First-principles data

We ran DFT-PBEsol on LiZn$_{2}$InSe$_{4}$ (I$\bar{4}$2m, No. 121) and found that its c$_{13}$ is 39.75 GPa, its c$_{33}$ is 68.87 GPa, its c$_{44}$ is 26.31 GPa, its Poisson's ratio (Hill) is 0.318, its longitudinal sound velocity v$_{l}$ (polycrystalline) is 3.874 km s⁻¹ and its transverse wave speed c$_{T}$ in a polycrystalline solid is 2.001 km s⁻¹.

When CsCoS$_{2}$ (Immm, No. 71) is calculated with DFT-HSE06 (remark: without LO-TO splitting), the maximum zone-center phonon frequency (no LO-TO splitting) is 398 cm^-1.

When YAlF$_{6}$ (Fm$\bar{3}$m, No. 225) is calculated with DFT-PBEsol, the ΔH$_{f}$ is -3.8 eV/atom.

We ran DFT-PBEsol on Mg$_{3}$Zn$_{4}$S$_{7}$ (R3m, No. 160) and found that its orientationally averaged effective hole mass (harmonic average) is 0.559 m_e, its VRH shear modulus G is 25.01 GPa, its VRH Young's modulus is 66.85 GPa, its c$_{11}$ is 110.1 GPa and its c$_{12}$ is 49.75 GPa.

When In$_{5}$Ga$_{2}$As$_{7}$ (R3m, No. 160) is calculated with PBE0, the volume per atom is 27 Å3/atom.

We ran HSE06+D3(BJ) on NaSbOCl$_{4}$ (C2/m, No. 12) and found that its computed smallest direct gap is 3.132 eV, its VRH shear modulus G is 16.35 GPa, its VRH Young's modulus is 41.56 GPa and its Poisson's ratio (Hill) is 0.271.

When ScNbGe (P4/nmm) is calculated with TM, the volume per atom is 19 Å3/atom.

We ran r2SCAN+D3(BJ)-ATM on brookite (titanium(IV) oxide) and found that its lowest ω$_{opt}$(Γ) (< 0 if imaginary) is 125.1 cm^-1, its orientationally averaged electronic relative permittivity ε$_{r}$,∞ is 6.367 and its directionally averaged long-wavelength refractive index is 2.523. As measured, TiO2 (Pbca) has a refractive index of 2.6 (brookite, at 500 nm). As measured, TiO2 (rutile, P42/mnm) has an electronic permittivity of 7.33 (low temperature).

When 3R-indium(II) selenide (-3% (0001) biaxial strain) is calculated with rev-vdW-DF2, the strain energy per atom is 13.13 meV/atom and the average in-plane normal stress (+ tensile, − compressive) is -2.448 GPa.

We ran DFT-HSE06 on AgCuZn$_{2}$ (P4/mmm, No. 123) and found that its computed electronic band gap is 0.0 eV.

When Zn4P2IBr (I-4) is calculated with PET-OMAD-S (machine-learned potential) (remark: without LO-TO splitting), the maximum zone-center phonon frequency (no LO-TO splitting) is 404 cm^-1.

When SrZn$_{3}$Ag$_{2}$ (P6/mmm, No. 191) is calculated with vdW-DF-cx, the near-Fermi-level density of states (DOS, window half-width ≈ 0.2 eV) is 0.472 states/eV per atom.

We ran rVV10 on PdNiTe$_{4}$ (P2/m, No. 10) and found that its θ$_{D}$^el is 201.8 K.

When Pd$_{2}$Au$_{7}$ (P$\bar{3}$1m, No. 162) is calculated with MS1, the near-Fermi-level density of states (DOS, window half-width ≈ 0.4 eV) is 0.385 states/eV per atom.

We ran DFT-PBEsol on MgCdSc$_{8}$Zr$_{2}$ (I4/mmm, No. 139) (+0.8% (110) biaxial strain) and found that its volume per atom is 23 Å3/atom.

We ran DFT-HSE06 on NbIrSi (F$\bar{4}$3m, No. 216) and found that its computed electronic band gap is 1.1 eV.

When CaLaTeSe (R3m, No. 160) is calculated with HSE03, the near-Fermi-level density of states (DOS, window half-width ≈ 0.2 eV) is 0.399 states/eV per atom and the ⟨v$_{F}$⟩ is 5.662 10⁵ m/s.

When post-perovskite MgGeO3 (Cmcm) is calculated with r2SCAN+D3(BJ) (remark: without LO-TO splitting), the maximum zone-center phonon frequency (no LO-TO splitting) is 764 cm^-1. Experiment gives MgGeO3 (R-3) a highest zone-centre phonon of 722 cm⁻¹ (powder, Raman and infrared spectroscopy).

We ran HSE06@PBE on CdHgS2 (P3m1) (+1.2% biaxial strain in the (0001) plane) and found that its computed electronic band gap is 1.1 eV.

When Ba$_{3}$MgO (Pm$\bar{3}$m, No. 221) is calculated with DFT-HSE06, the computed electronic band gap is 0.0 eV.

When ZrPt$_{2}$S$_{3}$Se$_{3}$ (P3m1, No. 156) is calculated with r2SCAN+D3(BJ), the a is 3.647 Å, the cell parameter along the c axis is 16.40 Å, the ρ is 7.159 g/cc and the mean NN distance is 2.504 Å.

We ran SevenNet-l3i5 (machine-learned potential) on SrCdIn2Ge (I4mm) (remark: doubtful: it relaxed to a cell whose proportions differ from the given one's by over 8%) and found that its ΔH$_{f}$ is -0.3 eV/atom.

We ran PET-OMat-S (machine-learned potential) on Heusler YCu2In (Fm-3m) and found that its volume per atom is 18 Å3/atom. In the lab, it shows a volume of 17.98 Å³/atom (diffraction).

We ran DFT-r2SCAN on delafossite PdCoO2 (R-3m) (+0.5% uniaxial strain along [0001]) (remark: doubtful: two programs disagree under PBEsol) and found that its c-axis unscreened plasma energy is 0.268 eV and its out-of-plane (c-axis) ρλ product is 4474 10⁻¹⁶ Ω m². Experimentally, PdCoO2 (R-3m) has a plasma energy of 0.285 eV (along c, at room temperature, from a fit to reflectance spectra, on a single crystal).